compound, symmetry, experimental value, theory, remark, volume [Å³/atom]
triclinic NbI5 (niobium pentaiodide), P-1, volume 37.95 Å³/atom (diffraction), RPBE, it relaxed far from the starting structure, 68.7
TaFe2, P63/mmc, -, GGA-PBE, -, 13.0
tetragonal TiBe12 (titanium beryllide), I4/mmm, -, AM05, -, 8.5
half-Heusler ZrCoSb, -, -, vdW-DF-cx, -, 18.3
spinel MnCr2S4, Fd-3m, volume 18.45 Å³/atom (diffraction), vdW-DF2, -, 19.5
tetragonal ThOSe (thorium oxyselenide), P4/nmm, volume 19.10 Å³/atom (diffraction), PBE0, -, 19.0
orthorhombic Sr2(VO)3(SeO3)5, Pnma, "volume 14.57 Å³/atom (293 K, diffraction)", BLYP, -, 16.0
beta-germanium disulfide, -, volume 25.78 Å³/atom (diffraction), LAK, -, 27.4
Ba5Ta4O15, P-3m1, volume 14.23 Å³/atom (diffraction), HSEsol, -, 13.9
monoclinic Cs2SnP2Se6, P21/c, "volume 32.97 Å³/atom (293 K, diffraction)", r²SCAN, -, 34.7
tetragonal GdVO4 (gadolinium vanadate), I41/amd, "volume 13.86 Å³/atom (293 K, diffraction)", BLYP, -, 14.5
W5Si3-type Cr5Si3, -, volume 12.18 Å³/atom (diffraction), B3LYP, -, 13.9
α-tin, Fd-3m, volume 34.19 Å³/atom (diffraction), LAK, -, 38.2
pyrite-type silicon diarsenide, -, volume 18.21 Å³/atom (diffraction), optB86b-vdW, -, 18.7
m-lithium zirconate, -, -, GGA-PBEsol, -, 10.0
cubic RbBi2, Fd-3m, -, rVV10, -, 38.0
C-type dysprosium oxide, -, volume 15.01 Å³/atom (diffraction), vdW-DF2, -, 16.0
Yb, Fm-3m, Yb (P63/mmc): volume 41.63 Å³/atom (diffraction), HSE06+D3, -, 37.9
bcc tungsten, -, "volume 15.85 Å³/atom (298 K, diffraction)", vdW-DF2, -, 17.0
TbScO3, Pnma, volume 12.39 Å³/atom (diffraction), r²SCAN+D4, -, 12.2
hexagonal Hg3AsS4Cl, P63mc, -, revPBE, it relaxed far from the starting structure, 37.8
ilmenite iron(II) titanate, R-3, volume 10.53 Å³/atom (diffraction), r²SCAN+D3, -, 10.2
orthorhombic VOCl (vanadium(III) oxychloride), Pmmn, volume 16.44 Å³/atom (diffraction), r²SCAN+D3, -, 16.2
rhombohedral Li2WO4 (lithium tungstate), R-3, volume 13.61 Å³/atom (diffraction), vdW-DF2, -, 14.2
CoSn-type RhPb, -, volume 20.61 Å³/atom (diffraction), GGA-PBE, -, 21.6
tetragonal GdAg2, I4/mmm, volume 21.84 Å³/atom (diffraction), r²SCAN, -, 21.8
quartz-type germanium dioxide, -, "volume 13.54 Å³/atom (298 K, diffraction)", vdW-DF3-opt2, -, 13.5
sulvanite Cu3VS4, -, volume 19.59 Å³/atom (diffraction), GGA-PBEsol, -, 18.9
Co2TiSi, Fm-3m, -, r²SCAN, -, 11.7
hcp Tm, P63/mmc, volume 30.27 Å³/atom (diffraction), PBE+D3, -, 29.1
hexagonal Ba4Ge3S9Cl2, P63, "volume 27.96 Å³/atom (293 K, diffraction)", LAK, -, 29.3
trigonal EuMg2Sb2, P-3m1, volume 29.49 Å³/atom (diffraction), LAK, -, 30.6